Formula & Space group & Case & experiment & Method & Volume [Å³ per atom] \\
\hline
rhombohedral Cd4ZnS3Se2 & R3m & +2.4% biaxial strain in the (0001) plane & - & MACE-MPA-0 (machine-learned potential) & 27.4 \\
monoclinic LiCO2 & P2_1/c & - & - & r²SCAN & 9.2 \\
tetragonal SrAl2ZrO6 & P4/mmm & - & - & rigid-ion Morse (force field) & 10.2 \\
rock-salt CaS & - & - & volume = 23.03 Å³/atom (diffraction) & PET-OMat-S (machine-learned potential) & 23.4 \\
NaCl-type LiBr & - & at 3 GPa & LiBr (Fm-3m) at ambient pressure: volume = 20.81 Å³/atom (diffraction) & PBE+D4 & 18.4 \\
CsRb3H4 & Pm-3m & +1.5% uniaxial strain along [110] & - & GGA-PBE & 29.2 \\
tetragonal Ba2BiTaO6 & P4/mmm & - & - & LDA & 15.3 \\
triclinic ZrNb2Si3O12 & P1 & - & - & GGA-PBEsol & 15.8 \\
orthorhombic GeSnO4 & Cmmm & - & - & GGA-PBEsol & 10.8 \\
WC-type NbN & - & +0.5% uniaxial strain along [0001] & unstrained NbN (P-6m2): volume = 10.44 Å³/atom (diffraction) & GGA-PBE & 11.2 \\
rhombohedral CdMnSe2 & R-3m & +1.5% uniaxial strain along [0001] & - & GGA-PBEsol & 21.2 \\
cubic La2Si2O7 & Fd-3m & - & La2Si2O7 (P-1): volume = 13.17 Å³/atom (diffraction) & r2SCAN+rVV10 & 11.3 \\
monoclinic Ga2AlInAsP3 & Cm & - & - & MACE-MPA-0 (machine-learned potential) & 22.8 \\
hexagonal WMoTe4 & P-6m2 & - & - & rVV10 & 26.6 \\
rhombohedral Mg2TiSiO6 & R3 & -2.4% uniaxial strain along [0001] & - & rigid-ion Morse (force field) & 9.7 \\
monoclinic TiW2Ta2 & Cm & -3.6% uniaxial strain along [001] & - & EAM (force field) & 16.7 \\